Computed values

MnFeGa [Pnma]
functional: PBEsol
lattice constant a: 4.882 Å
unit cell dimension b: 4.063 Å
cell parameter along the c axis: 7.497 Å
ρ_calc: 8.063 g/cc
mean nearest-neighbour (NN) spacing: 2.468 Å

ordered In0.75Al0.125Ga0.125Sb [Amm2]
functional: r2SCAN
lattice constant a: 9.137 Å
unit cell dimension b: 9.131 Å
cell parameter along the c axis: 12.88 Å
ρ_calc: 5.437 g/cc
mean nearest-neighbour (NN) spacing: 2.737 Å

Ti4C3O [R-3m]
functional: r2SCAN
lattice constant a: 3.063 Å
cell parameter along the c axis: 29.87 Å
ρ_calc: 4.997 g/cc
mean nearest-neighbour (NN) spacing: 2.112 Å

C16H11ClO [P1]
functional: r2SCAN+D3(BJ)
lattice constant a: 3.826 Å
unit cell dimension b: 6.416 Å
cell parameter along the c axis: 12.08 Å
ρ_calc: 1.472 g/cc
mean nearest-neighbour (NN) spacing: 1.168 Å
shortest Cl–X distance (X in the first shell): 1.735 Å
observed: a = 3.865, b = 6.523, c = 12.17 Å (single crystal, 100 K, single-crystal X-ray diffraction, on the paper's own axes)

Ce2S2Te [I4/mmm]
functional: PBEsol
lattice constant a: 4.421 Å
cell parameter along the c axis: 13.54 Å
ρ_calc: 5.921 g/cc
mean nearest-neighbour (NN) spacing: 2.890 Å

RhMnNi2Se8 [C2/m]
functional: r2SCAN+rVV10
remark: not the ground state
lattice constant a: 12.47 Å
unit cell dimension b: 7.169 Å
cell parameter along the c axis: 5.142 Å
ρ_calc: 6.554 g/cc
mean nearest-neighbour (NN) spacing: 2.406 Å
conventional unit-cell parameter β: 90.21 degrees

Ca8BiSbTe4Br2 [C222]
functional: HSE06
lattice constant a: 9.013 Å
unit cell dimension b: 12.66 Å
cell parameter along the c axis: 9.029 Å
ρ_calc: 4.261 g/cc
mean nearest-neighbour (NN) spacing: 3.132 Å

NaHg2GaS4 [I-42m], ε_biax = +2.25% in the (001) plane
functional: HSE06
lattice constant a: 6.219 Å
cell parameter along the c axis: 10.23 Å
ρ_calc: 5.220 g/cc
mean nearest-neighbour (NN) spacing: 2.418 Å
shortest Na–X distance (X in the first shell): 2.762 Å
longest center-to-vertex distance in the Na coordination polyhedron: 2.762 Å

Zr4TaN4 [I4/m], ε_biax = +2% in the (001) plane
functional: r2SCAN
lattice constant a: 7.232 Å
cell parameter along the c axis: 4.596 Å
ρ_calc: 8.316 g/cc
mean nearest-neighbour (NN) spacing: 2.256 Å
shortest Ta–X distance (X in the first shell): 2.248 Å
longest center-to-vertex distance in the Ta coordination polyhedron: 2.248 Å

Ga8Te5Se3 [Pm], Pm order with 36% unlike pairs
functional: HSE06+D3
lattice constant a: 6.851 Å
unit cell dimension b: 3.963 Å
cell parameter along the c axis: 16.90 Å
ρ_calc: 5.184 g/cc
mean nearest-neighbour (NN) spacing: 2.516 Å
conventional unit-cell parameter β: 89.94 degrees

SnPd2Te3Se3 [P3m1]
functional: rev-vdW-DF2
lattice constant a: 4.000 Å
cell parameter along the c axis: 15.58 Å
ρ_calc: 7.316 g/cc
mean nearest-neighbour (NN) spacing: 2.719 Å

rock-salt SnTe [Fm-3m], uniaxial [111] strain of +1.5%
functional: r2SCAN
lattice constant a: 6.384 Å
ρ_calc: 6.289 g/cc
mean nearest-neighbour (NN) spacing: 3.192 Å
shortest Te–X distance (X in the first shell): 3.192 Å
longest center-to-vertex distance in the Te coordination polyhedron: 3.192 Å
avg. transverse strain ε_T: -0.552 %
observed: unstrained SnTe (NaCl type, Fm-3m): a = 6.314 Å; unstrained SnTe (cubic, Fm-3m): density = 6.5 g/cm³ (298 K)

Ca2CrP3 [P-1]
functional: r2SCAN
lattice constant a: 6.062 Å
unit cell dimension b: 6.206 Å
cell parameter along the c axis: 7.488 Å
ρ_calc: 3.042 g/cc
mean nearest-neighbour (NN) spacing: 2.414 Å
shortest Cr–X distance (X in the first shell): 2.178 Å

Mn3Fe3Co2Ni2 [P4mm], ε_biax = -2.25% in the (001) plane
functional: PBEsol
remark: doubtful
lattice constant a: 2.380 Å
cell parameter along the c axis: 17.89 Å
ρ_calc: 9.297 g/cc
mean nearest-neighbour (NN) spacing: 2.380 Å
shortest Ni–X distance (X in the first shell): 2.380 Å
longest center-to-vertex distance in the Ni coordination polyhedron: 2.499 Å

Pb2O3 [R-3]
functional: r2SCAN+rVV10
lattice constant a: 5.748 Å
cell parameter along the c axis: 17.60 Å
ρ_calc: 9.148 g/cc
mean nearest-neighbour (NN) spacing: 2.205 Å
observed: Pb2O3 (P21/c): density = 10.05 g/cm³ (298 K)

MnO2 [Pnnm]
functional: PBEsol
lattice constant a: 4.325 Å
unit cell dimension b: 4.421 Å
cell parameter along the c axis: 2.832 Å
ρ_calc: 5.332 g/cc
mean nearest-neighbour (NN) spacing: 1.867 Å
observed: MnO2 (pyrolusite, P42/mnm): density = 5 g/cm³ (specific gravity)